Calculated properties

rock-salt AgBr in Fm-3m / B3LYP / electronic part of the relative permittivity (ε$_{el}$) 4.64; vs observed: electronic permittivity 4.68
chalcopyrite manganese germanium diarsenide / r2SCANh / heat of formation -0.24 eV/atom
Bi4GeTe7 in P-3m1, on the r2SCAN+rVV10 structure / DD-r2SCANH (remark: without spin–orbit coupling, which may invert its bands) / theoretical bandgap energy 0.92 eV; vs observed: band gap 0.21 eV (powder, temperature dependence of resistivity in the intrinsic region)
columbite cobalt niobate / DFT (PBE) / electronic part of the relative permittivity (ε$_{el}$) 7.74
OsSe2 in Pa-3 / HSE06+D3 / volume 16.9 Å³ per atom; vs observed: volume 17.52 Å³/atom (diffraction)
ferroelectric lithium tantalate / r2SCAN+rVV10 / heat of formation -2.98 eV/atom; vs observed: formation enthalpy -2.9418 eV/atom (hexagonal, 298 K)
CsIO3 in R3m / DFT (LDA) / lattice parameter a 6.361 Å / cell parameter along the c axis 7.744 Å; vs observed: a = 6.605 Å
BaHgSe2 in Pmc21, on the r2SCAN+rVV10 structure / r2SCANh / theoretical bandgap energy 1.62 eV; vs observed: band gap 1.56 eV (optical diffuse reflectance spectroscopy)
orthorhombic CsCdAuS$_2$ in Cmme, r2SCAN+rVV10 optimized structure / G₀W₀@HSE06 / theoretical minimum direct energy gap 4.10 eV
tetragonal lithium hydroxide (LiOH) in P4/nmm / r2SCAN+D3 / theoretical minimum direct energy gap 5.04 eV
alamosite (lead metasilicate) / MS2 / lattice parameter a 11.198 Å / b-axis length 7.034 Å / cell parameter along the c axis 12.971 Å / lattice angle β 119.59 degrees; vs observed: a = 11.195, b = 7.037 Å (single crystal, single-crystal X-ray diffraction, on the paper's own axes)
szomolnokite (FeSO4·H2O) in C2/c / DFT (PBEsol) / heat of formation -1.24 eV/atom; vs observed: formation enthalpy -297.3 kcal/mol for FeSO4(H2O) (szomolnokite)